Calculated properties

r2SCAN meta-GGA gives PbOsSc2 (space group P4/mmm, #123) a bulk modulus B of 87 GPa.
r²SCAN+rVV10 predicts that La6MoO12 (space group R-3) has a mass density of 6.18 g/cm³, an energy relative to the most stable decomposition products of 9 meV atom⁻¹ and a cohesive energy (E_coh) of 6.92 eV atom⁻¹.
r²SCAN+U predicts that MnVP4O14 (space group P1, #1) has a mass density of 2.97 g/cm³ and an energy relative to the most stable decomposition products of 28 meV atom⁻¹.
r2SCAN meta-GGA gives the (103) surface plane of Hg-1212 (Hg1212) a γ_surf of 0.9 J/m².
r²SCAN, for the best-conducting or the mean polarisation predicts that Nb15K4O24 (space group C2/m, #12) (remark: above a zero of ε1 at 1.25 eV that is too damped to count) has a lowest plasmon energy (best-conducting or mean polarization) of 12.63 eV.
r2SCAN meta-GGA predicts that zirconium monogermanide (space group Pm-3m, #221) has an rms Fermi velocity of 3.97 10⁵ m/s, a plasma frequency ωp along a of 5.49 eV, a plasma frequency along the b axis of 5.49 eV and an intraband plasma frequency for c-axis polarisation of 5.49 eV.
an optimally tuned hybrid (PBE-based) gives In4AsP3 (space group I-42m, #121) an optimally tuned short-range exact-exchange fraction of 21.8 % and a spread of the Wannier function used for tuning of 3.74 Å².
r²SCAN+rVV10 gives Cs6TiS4 (space group P63mc) a formation energy from the elements of -1.3 eV atom⁻¹.
r²SCAN+rVV10 predicts that BaSrBiInO6 (space group F-43m) has a mass density of 7.31 g/cm³, an energy relative to the most stable decomposition products of 47 meV atom⁻¹ and a cohesive energy (E_coh) of 4.82 eV atom⁻¹.
HSE06 hybrid DFT gives CdHgMg2S4 (space group I-42m, #121) a computed smallest direct gap of 2.62 eV and a computed electronic band gap Eg with SOC included of 2.60 eV.
r2SCAN meta-GGA predicts that MnCu2SiS4 (space group Pmn21, #31) has a rigidity modulus of 30 GPa and a Young modulus of 81 GPa.
PBE0 gives Sr2Na3SbO6 (space group Fddd, #70) a formation energy from the elements of -2.1 eV atom⁻¹.
r²SCAN+rVV10 gives Ta2S3 (space group P21/m, #11) a mean atomic volume of 18 Å3/atom.
r2SCAN meta-GGA gives Pt2ScSi (131) (space group Cmcm, #63) a work function Φ of 4.3 eV.
As measured, MoTaN (P4/nmm) has a volume of 12.34 Å³/atom (diffraction). r²SCAN, at 300 K with vibrations gives MoTaN (space group P4/nmm, #129) an equilibrium volume at 300 K (r2SCAN + phonons) of 12.42 Å3/atom.
HSE06 hybrid DFT gives SnPtTe (space group P213, #198) a computed smallest direct gap of 0.52 eV.